Calculations on tetragonal sodium thiophosphate with DFT-PBEsol yield a lattice constant a of 6.887 Å, a lattice constant c of 7.018 Å, a density of 2.277 g/cm³, a mean distance to the nearest neighbour of 2.347 Å and a mean distance from P to its 4 nearest neighbours of 2.060 Å. In experiments on it, a = 6.952, c = 7.076 Å (tetragonal). In experiments on Na3PS4 (cubic, I-43m), the density is 2.2 g/cm³ (approximate value).

Calculations on Bi substituting for Se (next to 3 W) in WCrSe4 in P-6m2 (1 in 16) with DFT-PBE (remark: doubtful: the moment doesn't fit the electron count, so bands are partly filled on this k-mesh) yield a net spin moment of the cell of 0.694 μB and a largest spin moment on one atom of 0.180 μB.

With rSCAN, we obtain for an atomically thin sheet of orthorhombic germanium monosulfide in Pnma (N = 4 layers) a calculated smallest direct gap of 1.526 eV. In experiments on bulk GeS (Pnma), the smallest direct gap is 1.59 eV (single crystal, 295 K, photoreflectance).

Calculations on a neutral Ni vacancy in TiNi2Al in Fm-3m (32-atom cell, from the pure elements) with WC (remark: doubtful: it includes the strain energy of another functional's geometry) yield a defect formation energy of 1.37 eV.